At the vdW-DF-cx level, iron(II) bromide (space group P-3m1) shows an atomic volume of 23.8 Å³ per atom. In experiments on it, the volume is 25.63 Å³/atom (293 K, diffraction).
At the rVV10 level, RbBiGeS4 (space group P21/c) shows an atomic volume of 27.6 Å³ per atom. As measured, it has a volume of 27.41 Å³/atom (153 K, diffraction).
At the BLYP level, skutterudite LaRu4Sb12 shows an atomic volume of 26.0 Å³ per atom.
According to revPBE+D3, ZrO2 (space group P42/nmc) has an atomic volume of 11.3 Å³ per atom. As measured, it has a volume of 11.13 Å³/atom (diffraction).
At the DFT-r2SCAN level, chromium(III) oxychloride (space group Pmmn) shows an atomic volume of 16.5 Å³ per atom.
According to rev-vdW-DF2, pyrochlore neodymium zirconate has an atomic volume of 13.9 Å³ per atom. Experimentally, Nd2Zr2O7 (Fd-3m) has a volume of 13.86 Å³/atom (diffraction).
According to rev-vdW-DF2, bismuth oxyiodate (space group Pca21) has an atomic volume of 14.9 Å³ per atom. In experiments on it, the volume is 14.96 Å³/atom (296 K, diffraction).
At the r2SCANh level, AlC3Ta4 MAX phase shows an atomic volume of 12.6 Å³ per atom. Measurements on it find a volume of 12.64 Å³/atom (293 K, diffraction).
According to revPBE, As2LiSn2 (space group R-3m) has an atomic volume of 24.9 Å³ per atom.
According to DFT-PBE, B6Ba2H4O13 (space group P21) has an atomic volume of 10.3 Å³ per atom. As measured, it has a volume of 9.86 Å³/atom (296 K, diffraction).
At the optB86b-vdW level, xenotime yttrium phosphate (space group I41/amd) shows an atomic volume of 12.0 Å³ per atom. In experiments on YPO4 (I41/amd), the volume is 11.90 Å³/atom (diffraction).
At the DFT-PBEsol level, CaN2Zn2 (space group P-3m1) shows an atomic volume of 12.1 Å³ per atom.
According to AM05, CuCd(SeO3)2 (space group P21/c) has an atomic volume of 15.4 Å³ per atom. Experimentally, CuCd(SeO3)2 (P21/c) has a volume of 14.13 Å³/atom (293 K, diffraction).
At the DFT-HSE06 level, L12 Pd3Y (space group Pm-3m) shows an atomic volume of 17.2 Å³ per atom. Measurements on Pd3Y (Pm-3m) find a volume of 16.83 Å³/atom (diffraction).
According to rVV10, orthorhombic yttrium fluoride has an atomic volume of 12.2 Å³ per atom. Measurements on it find a volume of 11.95 Å³/atom (diffraction).
According to vdW-DF-cx, blue gold (AuIn2) has an atomic volume of 23.6 Å³ per atom. In experiments on it, the volume is 22.91 Å³/atom (diffraction).
At the optB88-vdW level, α-P4S3 (space group Pnma) shows an atomic volume of 24.7 Å³ per atom. Experimentally, it has a volume of 24.29 Å³/atom (diffraction).
According to BEEF-vdW, rock-salt calcium oxide has an atomic volume of 14.3 Å³ per atom. In experiments on it, the volume is 13.91 Å³/atom (diffraction).
At the r2SCAN-L level, BaCuFSe (space group P4/nmm) shows an atomic volume of 20.4 Å³ per atom.
According to DFT-r2SCAN, Li2ZrF6 (space group P-31m) has an atomic volume of 10.9 Å³ per atom. In the lab, it shows a volume of 11.09 Å³/atom (diffraction).
At the RPBE level, H4Mg10O18Si3 (space group Pnn2) shows an atomic volume of 9.5 Å³ per atom. Experiment gives H4Mg10O18Si3 (Pnn2) a volume of 8.94 Å³/atom (diffraction).
At the r2SCANh level, NaO6ScSe2 (space group Pnma) shows an atomic volume of 14.2 Å³ per atom. As measured, it has a volume of 14.24 Å³/atom (298 K, diffraction).
According to r2SCANh, La3LuSe6 (space group Pnnm) has an atomic volume of 27.4 Å³ per atom. Experiment gives La3LuSe6 (Pnnm) a volume of 26.68 Å³/atom (193 K, diffraction).
According to PET-OMat (a learned potential that was trained on PBE), at its own relaxed structure and not DFT's, rutile tin dioxide has an atomic volume of 12.6 Å³ per atom. In experiments on it, the volume is 11.91 Å³/atom (diffraction).
At the SCAN level, Lu (space group P63/mmc) shows an atomic volume of 28.2 Å³ per atom. When it is measured, the volume is 29.69 Å³/atom (diffraction).
At the r2SCAN-L level, Ba2HgS5 (space group Pnma) shows an atomic volume of 27.9 Å³ per atom. Experimentally, it has a volume of 27.67 Å³/atom (293 K, diffraction).
According to revTPSS, cubic La2O3 (space group Ia-3) has an atomic volume of 18.4 Å³ per atom. Experiment gives La2O3 (Ia-3) a volume of 18.62 Å³/atom (diffraction).
According to DFT (LDA), klockmannite CuSe (space group P63/mmc) has an atomic volume of 18.7 Å³ per atom. Experimentally, it has a volume of 19.31 Å³/atom (diffraction).
According to DFT-r2SCAN, perovskite rubidium cobalt fluoride has an atomic volume of 13.9 Å³ per atom.
According to PBE0, zinc molybdate (space group P-1) has an atomic volume of 14.6 Å³ per atom. As measured, ZnMoO4 (P-1) has a volume of 14.27 Å³/atom (diffraction).
According to DFT (LDA), pyrite-type OsS2 (space group Pa-3) has an atomic volume of 14.4 Å³ per atom. In the lab, it shows a volume of 14.79 Å³/atom (diffraction).
According to rVV10, Ti4Ni2O (space group Fd-3m) has an atomic volume of 13.1 Å³ per atom. As measured, it has a volume of 12.98 Å³/atom (diffraction).